First-principles data

Cu12GeV4S16 (R3m) was studied in DFT (r2SCAN), where its volume equals 19.3 Å³ per atom.
Ac2NiMnO6 (R-3) was studied in r²SCAN+U, where its volume equals 12.2 Å³ per atom.
Within DFT (r2SCAN), Mn1 Ni1 Si1 (P-62m) is found to have a volume of 12.1 Å³ per atom.
Within r²SCAN+rVV10, Pd2 S12 Sn1 (P1) is found to have a volume of 23.5 Å³ per atom.
LiFeP2O7 (Aem2) was studied in r²SCAN+U, where its volume equals 13.4 Å³ per atom. Measurements on LiFeP2O7 (P21) find a volume of 11.51 Å³/atom (diffraction).
Mo2 O7 Sn1 (P2$_{1}$/c) was studied in r²SCAN+rVV10, where its volume equals 11.7 Å³ per atom.
Within DFT (r2SCAN), paratellurite (tellurium dioxide) is found to have a volume of 15.1 Å³ per atom. In the lab, it shows a volume of 14.66 Å³/atom (diffraction).
Within r²SCAN+rVV10, Zn2GaSbN4 (I-4m2) is found to have a volume of 10.3 Å³ per atom.
Within hybrid DFT (HSE06), N10 O2 Ti1 W6 (C2/m) is found to have a volume of 10.1 Å³ per atom.
Within r²SCAN+U, delafossite cuprous chromite is found to have a volume of 10.9 Å³ per atom. Measurements on CuCrO2 (R-3m) find a volume of 10.91 Å³/atom (diffraction).
Cu1 O8 V3 (P-1) was studied in DFT (r2SCAN), where its volume equals 12.6 Å³ per atom.
Within DFT (r2SCAN), Ba1 N4 W1 Zr1 (P2$_{1}$) is found to have a volume of 16.6 Å³ per atom.
C3 Cr1 O6 (R-3) was studied in r²SCAN+U+rVV10, where its volume equals 15.0 Å³ per atom.
S (sulphur) (I222) was studied in rev-vdW-DF2, where its volume equals 26.6 Å³ per atom. Experiment gives S (Fddd) a volume of 25.52 Å³/atom (diffraction).
TlGaSe2 (C2/c) was studied in r²SCAN+rVV10, where its volume equals 28.2 Å³ per atom. Experimentally, TlGaSe2 (I4/mcm) has a volume of 26.01 Å³/atom (diffraction).
Within DFT (r2SCAN), Cs2ZnOF2 (Cmcm) is found to have a volume of 23.5 Å³ per atom.